First-principles data

Within DFT-PBEsol, ordered Sn$_{0.5}$Ge$_{0.5}$ (P$\bar{4}$m2, No. 115) is found to have a DOS near E$_{F}$ (about ±0.4 eV) of 0.138 states/eV per atom.
Within DFT-r2SCAN, InAu$_{12}$Pd$_{3}$ (P4/mmm, No. 123) is found to have a DOS near E$_{F}$ (about ±0.4 eV) of 0.285 states/eV per atom.
Within DFT-r2SCAN, a substitutional tin impurity at the lead site in Pb$_{3}$Zr$_{5}$ (P6$_{3}$/mcm, No. 193) (1 in 12) is found to have a DOS near E$_{F}$ (about ±0.4 eV) of 0.638 states/eV per atom.
Within HSEsol, In substituting for Mg in MgY4AuZn2 (R-3m) (1 in 4) is found to have a DOS near E$_{F}$ (about ±0.4 eV) of 0.548 states/eV per atom.
Co substituting for Ni in B20 NiSi (P213) (25% Co) was studied in MVS, where its DOS near E$_{F}$ (about ±0.4 eV) equals 0.278 states/eV per atom.
A substitutional iodine impurity at the tellurium site in Pd$_{5}$MgTe (P4/mmm, No. 123) (1 in 4) was studied in DFT-HSE06, where its DOS near E$_{F}$ (about ±0.4 eV) equals 0.223 states/eV per atom.
Within DFT-PBEsol, a neutral vacant gold site in AuSrSbSe$_{3}$ (P2$_{1}$/m, No. 11) (24-atom cell) is found to have a DOS near E$_{F}$ (about ±0.4 eV) of 0.121 states/eV per atom.
A substitutional manganese impurity at the chromium site in TaTi$_{3}$CrC$_{5}$ (R3m, No. 160) (1 in 4) was studied in DFT-r2SCAN (remark: doubtful: the cells may differ in a second way, such as a distortion that only some of them made, so their differences needn't come from the stated change), where its DOS near E$_{F}$ (about ±0.4 eV) equals 0.267 states/eV per atom, its degree of spin polarisation around E$_{F}$ equals 9.59 % and its total spin moment m$_{s}$ of the cell equals 7.042 μB.
NbTiCN (P$\bar{6}$m2, No. 187) was studied in vdW-DF-C09, where its DOS near E$_{F}$ (about ±0.4 eV) equals 0.483 states/eV per atom.
A neutral Sb vacancy (site 1 of 3) in Ca2Rh3CuSb4 (P-4m2) (30-atom cell) was studied in DFT-HSE06, where its DOS near E$_{F}$ (about ±0.4 eV) equals 0.467 states/eV per atom.
A substitutional niobium impurity at the molybdenum site (next to 2 Mo and 6 Ta) in Mo$_{3}$Ta$_{5}$ (Pmm2, No. 25) (1 in 12) was studied in optB88-vdW, where its DOS near E$_{F}$ (about ±0.4 eV) equals 0.933 states/eV per atom.
Within DFT-r2SCAN, neutral interstitial hydrogen in antifluorite OsK$_{2}$Br$_{6}$ (36-atom cell) is found to have a DOS near E$_{F}$ (about ±0.4 eV) of 0.371 states/eV per atom, a degree of spin polarisation around E$_{F}$ of -99.02 %, a total spin moment m$_{s}$ of the cell of 9 μB and a maximum atom-resolved spin moment of 1.568 μB.
Within DFT-HSE06, NiIr$_{2}$ (Pnma, No. 62) is found to have a DOS near E$_{F}$ (about ±0.4 eV) of 0.900 states/eV per atom.
Al$_{16}$Ir$_{7}$Ti$_{6}$ (Fm$\bar{3}$m, No. 225) was studied in SOGGA (remark: doubtful), where its DOS near E$_{F}$ (about ±0.4 eV) equals 0.540 states/eV per atom.
V$_{5}$S$_{8}$ (C2/m, No. 12) was studied in OFR2, where its DOS near E$_{F}$ (about ±0.4 eV) equals 0.602 states/eV per atom, its degree of spin polarisation around E$_{F}$ equals 16.57 % and its maximum atom-resolved spin moment equals 1.761 μB. When V5S8 (C2/m) is measured, the ordered moment is 1.5 μB (for V, neutron diffraction).
Within optB88-vdW, TcCsCl$_{6}$ (R$\bar{3}$m, No. 166) (remark: doubtful: the average over energy may be far from the value at the Fermi level itself, and can even change the other way) is found to have a DOS near E$_{F}$ (about ±0.4 eV) of 0.868 states/eV per atom.
Nb2Pt3 (Fmmm) was studied in WC, where its DOS near E$_{F}$ (about ±0.4 eV) equals 0.632 states/eV per atom.
Within DFT-PBEsol, a neutral Ni vacancy in CaPdNi2 (R-3m) (36-atom cell) is found to have a DOS near E$_{F}$ (about ±0.4 eV) of 0.975 states/eV per atom, a degree of spin polarisation around E$_{F}$ of -24.85 %, a total spin moment m$_{s}$ of the cell of 5.851 μB and a maximum atom-resolved spin moment of 0.400 μB.
Neutral interstitial hydrogen in AlCr$_{3}$FeMgO$_{8}$ (R3m, No. 160) (28-atom cell) was studied in TM (remark: not the ground state), where its DOS near E$_{F}$ (about ±0.4 eV) equals 0.203 states/eV per atom, its degree of spin polarisation around E$_{F}$ equals -99.52 %, its total spin moment m$_{s}$ of the cell equals 25 μB and its maximum atom-resolved spin moment equals 3.337 μB.
A neutral vacant silicon site (site 2 of 2) in Pd$_{3}$NaSi$_{2}$ (Imm2, No. 44) (36-atom cell) was studied in r2SCAN+SOC, where its DOS near E$_{F}$ (about ±0.4 eV) equals 0.271 states/eV per atom.
Cu$_{4}$La$_{2}$Ge$_{3}$As (P4mm, No. 99) was studied in DFT-HSE06, where its DOS near E$_{F}$ (about ±0.4 eV) equals 0.151 states/eV per atom.
A neutral vacant gallium site in GaCoRhNb (I$\bar{4}$m2, No. 119) (32-atom cell) was studied in DFT-HSE06, where its DOS near E$_{F}$ (about ±0.4 eV) equals 0.293 states/eV per atom.
A substitutional platinum impurity at the titanium site (site 2 of 2) in NiTi$_{3}$S$_{6}$ (R$\bar{3}$, No. 148) (8.33% Pt) was studied in vdW-DF-cx, where its DOS near E$_{F}$ (about ±0.4 eV) equals 0.525 states/eV per atom.
Within rVV10, neutral niobium on the tellurium site (site 1 of 2) in W$_{3}$NbSe$_{6}$Te$_{2}$ (P3m1, No. 156) (36-atom cell) is found to have a DOS near E$_{F}$ (about ±0.4 eV) of 0.382 states/eV per atom.
Within DFT-PBEsol, a neutral vacant boron site (site 2 of 3) in CrB$_{2}$ (P6$_{3}$/mmc, No. 194) (48-atom cell) is found to have a DOS near E$_{F}$ (about ±0.4 eV) of 0.410 states/eV per atom.
Within DFT (LDA), GaZn$_{2}$SrGe (Fmm2, No. 42) is found to have a DOS near E$_{F}$ (about ±0.4 eV) of 0.240 states/eV per atom.
A substitutional rhodium impurity at the niobium site (8-fold site) in Nb$_{5}$Si$_{3}$ (P6$_{3}$/mcm, No. 193) (1 in 20) was studied in DFT (LDA), where its DOS near E$_{F}$ (about ±0.4 eV) equals 0.734 states/eV per atom.
Al$_{6}$Ag$_{2}$CuCo$_{6}$ (Fmmm, No. 69) was studied in DFT-r2SCAN, where its DOS near E$_{F}$ (about ±0.4 eV) equals 0.577 states/eV per atom, its degree of spin polarisation around E$_{F}$ equals -50.03 % and its maximum atom-resolved spin moment equals 1.477 μB.
Within rMS-RPBEl, Ag substituting for Cu (site 1 of 3) in CoCu6 (R-3m) (16.7% Ag) is found to have a DOS near E$_{F}$ (about ±0.4 eV) of 0.412 states/eV per atom, a degree of spin polarisation around E$_{F}$ of -28.79 %, a total spin moment m$_{s}$ of the cell of 1.809 μB and a maximum atom-resolved spin moment of 1.843 μB.
Within DFT (LDA), MnCuBr$_{6}$ (C2/m, No. 12) is found to have a DOS near E$_{F}$ (about ±0.4 eV) of 0.778 states/eV per atom, a degree of spin polarisation around E$_{F}$ of 6.29 % and a maximum atom-resolved spin moment of 3.293 μB.
A neutral Cu-on-Ga antisite in CaPtCuGa2 (I-4m2) (25-atom cell) was studied in HSE12s, where its DOS near E$_{F}$ (about ±0.4 eV) equals 0.395 states/eV per atom.
Within DFT-r2SCAN, neutral lanthanum on the nickel site (site 1 of 3) in AgNi$_{4}$La$_{2}$P$_{3}$ (P$\bar{4}$m2, No. 115) (30-atom cell) is found to have a DOS near E$_{F}$ (about ±0.4 eV) of 0.443 states/eV per atom.